We ran DFT-PBEsol on K2PtC2 [P-3m1] (+4.5% biaxial strain in the (11-20) plane) and found that its a is 5.215 Å, its unit-cell parameter c is 5.415 Å, its ρ is 4.029 g/cm³, its mean nearest-neighbour distance is 2.123 Å, its min. Pt–1NN distance is 2.062 Å and its maximum first-shell Pt–neighbour separation r_max is 2.062 Å. In the lab, unstrained K2PtC2 (P-3m1) shows a = 5.123 Å (298 K, neutron powder diffraction).
When Nb2Zr2HfN5 [R3m, rhombohedral] is calculated with MACE-MPA-0 (machine-learned potential), the formation energy from the elements is -1.46 eV/atom.
When MoSeTe [Pm] is calculated with PBE+D3(BJ), the a is 6.143 Å, the b lattice parameter is 3.360 Å, the unit-cell parameter c is 13.07 Å, the ρ is 7.486 g/cm³, the mean nearest-neighbour distance is 2.623 Å and the lattice angle β of the conventional cell is 95.62 degrees.
When Al12NbTaTi2 [Pmmm, orthorhombic] is calculated with DFT-r2SCAN, the volume per atom is 15.7 Å^3/atom.
When SnHfO4 [P-4m2, tetragonal] is calculated with revPBE, the volume per atom is 12.0 Å^3/atom.
We ran DFT-PBE on ZnGeCS [Pmm2, orthorhombic] (remark: without LO-TO splitting) and found that its highest Γ-point phonon frequency is 662 cm-1.
We ran revPBE on SnSi2Ge3 [C222_1, orthorhombic] and found that its formation energy from the elements is 0.06 eV/atom.
We ran DFT (LDA) on NiPdGeSi [Pmn2_1, orthorhombic] and found that its volume per atom is 13.6 Å^3/atom.
We ran DFT-PBE on ZnO [R-3m, rhombohedral] (on the lattice of NiO) and found that its bulk modulus B_0 is 259 GPa. Measurements on unstrained ZnO (hexagonal, P63mc) find a bulk modulus of 143 GPa (polycrystal, 293 K).
We ran DFT-PBE on CaB2SnO6 [R-3, rhombohedral] (-0.5% biaxial strain in the (10-10) plane) and found that its electron effective mass m* is 0.71 m0.
We ran PET-MAD-S 1.6+D3(BJ) (machine-learned potential) on 2H-SnS2 and found that its bulk modulus B_0 is 40 GPa. When SnS2 (P-3m1) is measured, the bulk modulus is 29 GPa (berndtite, single crystal, linear P-V fit to 5 GPa, static compression).
We ran DFT-PBEsol on a free-standing 2D crystal of CdO (remark: without LO-TO splitting) and found that its highest Γ-point phonon frequency is 375 cm-1.
When Li4InGe [P-6m2] is calculated with DFT-PBE, the density of states N(E) averaged over approximately E_F ± 0.2 eV is 0.323 states/eV per atom.
We ran DFT-PBEsol on Ir3PdGe2Si2 [Pm, monoclinic] and found that its density of states N(E) averaged over approximately E_F ± 0.2 eV is 0.264 states/eV per atom.
When FeCo4Ni3 [P3m1] is calculated with PET-OMat-S (machine-learned potential), the volume per atom is 10.8 Å^3/atom.
When Pt6STe5 [Cm, monoclinic] (+5.4% shear strain between [100] and [010]) is calculated with PET-OMat-S (machine-learned potential), the elastic strain energy is 6.715 meV atom⁻¹ and the shearing stress (τ) is 1.744 GPa.
When In6Sn [C2/m] (-1.5% biaxial strain in the (001) plane) is calculated with DFT-PBEsol (remark: doubtful), the elastic strain energy is 3.437 meV atom⁻¹.
When CsLaTi2S6 [P-6m2] is calculated with SevenNet-l3i5 (machine-learned potential) (remark: without LO-TO splitting), the highest Γ-point phonon frequency is 413 cm-1.
When Al4PtCo2Ru [Cmmm, orthorhombic] (-0.5% biaxial strain in the (001) plane) is calculated with SevenNet-0 (machine-learned potential), the volume per atom is 12.8 Å^3/atom.
When B5N2Sb3 [Imm2, orthorhombic] is calculated with PET-MAD-S 1.6 (machine-learned potential) (remark: without LO-TO splitting), the highest Γ-point phonon frequency is 914 cm-1.
When YSc2GaN4 [I-4m2] is calculated with PET-OMAD-S (machine-learned potential), the frequency of the lowest Γ-point optical mode (negative values denote imaginary frequencies) is -131.8 cm-1.
When MoWS2Se2 [P3m1, trigonal] (at 2 GPa) is calculated with WC, the electron effective mass m* is 0.49 m0.
When Nb2YLaO8 [C2, monoclinic] (+4.5% shear strain between [100] and [010]) is calculated with DFT-PBE, the elastic strain energy is 2.529 meV atom⁻¹ and the shearing stress (τ) is 1.326 GPa.
We ran DFT-PBEsol on ferroelectric orthorhombic HfO2 (at 9 GPa) and found that its calculated direct gap E_g,dir is 4.722 eV. As measured, HfO2 (phase not stated) at ambient pressure has a smallest direct gap of 5.9 eV.
When GaScB2N4 [P-42m, tetragonal] (+1.6% uniaxial strain along [110], other dimensions held) is calculated with GW (G₀W₀@PBE), the calculated direct gap E_g,dir is 3.698 eV.
We ran GW (G₀W₀@PBE) on TiSnBa2O6 [P4/mmm, tetragonal] (+3% uniaxial strain along [100]) and found that its calculated direct gap E_g,dir is 2.943 eV.
We ran SevenNet-0 (machine-learned potential) on HfTa5C3Si3 [Cm, monoclinic] and found that its frequency of the lowest Γ-point optical mode (negative values denote imaginary frequencies) is 71.65 cm-1.
We ran DFT-PBEsol on Y2La4O9 [R3, rhombohedral] (-0.5% biaxial strain in the (0001) plane) and found that its volume per atom is 15.0 Å^3/atom.
When SnRbI3 [Pm-3m, cubic] is calculated with DFT-r2SCAN, the a is 6.225 Å, the ρ is 4.026 g/cm³ and the mean nearest-neighbour distance is 3.370 Å.
We ran DFT (LDA) on GeSb2S4 [R3m, rhombohedral] (-1.5% biaxial strain in the (0001) plane) and found that its volume per atom is 21.4 Å^3/atom.
We ran r2SCAN+SOC on ReMoS6 [P4/m, tetragonal] (at 4 GPa) and found that its density of states N(E) averaged over approximately E_F ± 0.2 eV is 0.326 states/eV per atom.
We ran DFT-PBEsol on YLiSi2O6 [P4/mmm, tetragonal] (at 4 GPa) and found that its a is 3.503 Å, its unit-cell parameter c is 7.143 Å, its ρ is 4.699 g/cm³, its mean nearest-neighbour distance is 1.890 Å and its mean distance between the lithium site and the 12 closest atoms is 2.533 Å.